{"compound": "Au5Rb", "space_group": "P6/mmm, No. 191", "method": "DFT (r2SCAN)", "total DOS at the Fermi energy calculated with SOC [per eV per atom]": 0.23}
{"compound": "AlSiAsS", "space_group": "P3m1, No. 156", "method": "r2SCAN+rVV10", "K/μ": 1.64, "longitudinal elastic wave velocity (vl) [km s⁻¹]": 4.60, "transverse sound velocity [km s⁻¹]": 2.67, "Debye-averaged speed of sound [km s⁻¹]": 2.96, "characteristic Debye temperature Θ [K]": 312, "κ_min [W m⁻¹ K⁻¹]": 0.69}
{"compound": "PbFeO4B", "space_group": "Pnma, No. 62", "method": "r2SCAN+U", "CBM effective mass [m₀]": 15.00}
{"compound": "Sr2YNbO6", "space_group": "C2/m", "method": "r2SCAN + spin-orbit coupling", "SOC-corrected r2SCAN band gap [eV]": 3.80, "measured": "Sr2YNbO6 (P21/c): band gap 3.9 eV (powder, diffuse reflectance)"}